DFT results

## MoReS₆Ti, neutral sulfur-site vacancy (next to 2 Mo and 1 Ti) in a sheet, supercell of 27 atoms
r2SCAN results
work function: 5.45 eV

## GaS [R3̄m, #166], molybdenum dopant on a sulfur site, site fraction 1/14
rVV10 results
computed widest gap near the Fermi level: 0.516 eV
computed gap between filled and empty levels: 0.000 eV
measured: GaS (3-layer polytype, R-3m): band gap 2.55 eV (film, room-temperature photoluminescence)

## ScCr2Te4 [C2/m], (010) surface, 9.9 Å film
HSE12s results
computed band gap: 0.00 eV

## MoSe₄Ti [C2/m, #12], 2D sheet, 2-layer
rVV10 results
density of states within about 0.2 eV of the Fermi level: 0.653 states/eV per atom

## CdO₈Sn₂Zn₃ [R3̄m, #166], neutral lithium interstitial defect, 28-site supercell, all Δμ = 0 relative to the elemental phases
PET-OMat-S (machine-learned potential) results
defect formation energy: -0.78 eV

## AlAsGa₃N₃ [Pm, #6], neutral gallium-site vacancy (site 1 of 6), 32-site supercell, all Δμ = 0 relative to the elemental phases
PBEsol results
defect formation energy: 1.43 eV

## AlC₄RuTi₆ [P6̄m2, #187], neutral titanium-site vacancy (site 3 of 3), supercell of 48 atoms
r2SCAN results
mean outward shift of the defect site's first shell of neighbours: 0.093 Å
largest shift of a host atom: 0.114 Å

## C₅Ta₄W, (100) thin film, slab thickness ca. 14 Å, Miller indices {211} in the underlying cubic lattice, Nb substitution at the outermost Ta positions
HSE06 results
density of states within about 0.2 eV of the Fermi level: 0.370 states/eV per atom

## Pb₂SeSn₂Te₃ [C2/m, #12], (010) face, 4.4-Å-thick slab
r2SCAN results
ionization potential: 4.69 eV

## GeSe, aluminum dopant on a germanium site in a sheet, 3.7% Al-doped
HSE06 results
remark: doubtful
ionization potential: 5.11 eV

## Mo₃W₅ [R32, #155], neutral nitrogen interstitial defect, supercell of 32 atoms
PBEsol results
density of states within about 0.4 eV of the Fermi level: 0.575 states/eV per atom

## Au₄Ga₃Y₂Zn [C222, #21], palladium dopant on a gold site (site 2 of 3), site fraction 1/12
HSE06 results
density of states within about 0.4 eV of the Fermi level: 0.394 states/eV per atom

## CaCu2Si [P63/mmc], Ag substituting for Cu, 1 in 16
PBEsol results
substitution energy: 0.43 eV

## S₂Se₆TaW₃ [Pmm2, #25], tellurium dopant on a selenium site (site 1 of 3), site fraction 1/12
rVV10 results
density of states within about 0.4 eV of the Fermi level: 0.377 states/eV per atom

## Hf₂NbSn₄Ta₃Zr₂ [C2, #5]
PET-OMat-S (machine-learned potential) results
shear modulus (Hill average): 40.31 GPa
Young's modulus (Hill average): 109.5 GPa
highest zone-centre vibration of the computed cell: 228.3 cm⁻¹
Poisson's ratio (Hill average): 0.358
longitudinal speed of sound in a polycrystal: 4.117 km/s
transverse speed of sound in a polycrystal: 1.936 km/s

## FeNi₆Pd₂ [C2/m, #12]
HSE03 results
density of states within about 0.2 eV of the Fermi level: 0.337 states/eV per atom
spin polarisation near the Fermi level: -34.71 %
largest spin moment on one atom: 3.552 μB

## Al₂O₇Si₂, (010) thin film, ≈12-Å-thick layer with the outermost Al substituted by Ga, indices in the ordered crystal's lattice basis
r2SCAN results
ionization potential: 7.72 eV

## As₂CdCs₂Zn [P4̄m2, #115]
LDA results
remark: doubtful: it includes the strain energy of another functional's geometry
energy of mixing from CsCdAs and CsZnAs in the P4/nmm structure: 22.25 meV/atom

## Hf₂S₈TiZr [P3m1, #156], neutral zirconium on the hafnium site (site 1 of 2), 36-site supercell, all Δμ = 0 relative to the elemental phases
LDA results
remark: doubtful: it includes the strain energy of another functional's geometry
defect formation energy: 0.00 eV

## HN₂P [P2₁2₁2₁, #19], neutral nitrogen-site vacancy (2-fold site), supercell of 32 atoms
HSE06 results
mean outward shift of the defect site's first shell of neighbours: -0.011 Å
largest shift of a host atom: 0.118 Å

## CdSe₂TeZn₂ [Cm, #8], neutral selenium-site vacancy (next to 1 Cd and 3 Zn), supercell of 36 atoms
optB86b-vdW results
computed widest gap near the Fermi level: 1.178 eV
computed gap between filled and empty levels: 1.178 eV

## CuAl2-type AgIn₂
LDA results
remark: doubtful
density of states within about 0.4 eV of the Fermi level: 0.363 states/eV per atom

## Pd₃Ru₃Ta₂ [Pmmm, #47], indium dopant on a palladium site (next to 2 Pd, 6 Ru and 4 Ta), site fraction 1/12
mBEEF results
density of states within about 0.4 eV of the Fermi level: 0.605 states/eV per atom

## Bi₂Hf₃P₂Ti [P3m1, #156]
r2SCAN results
density of states within about 0.2 eV of the Fermi level: 0.280 states/eV per atom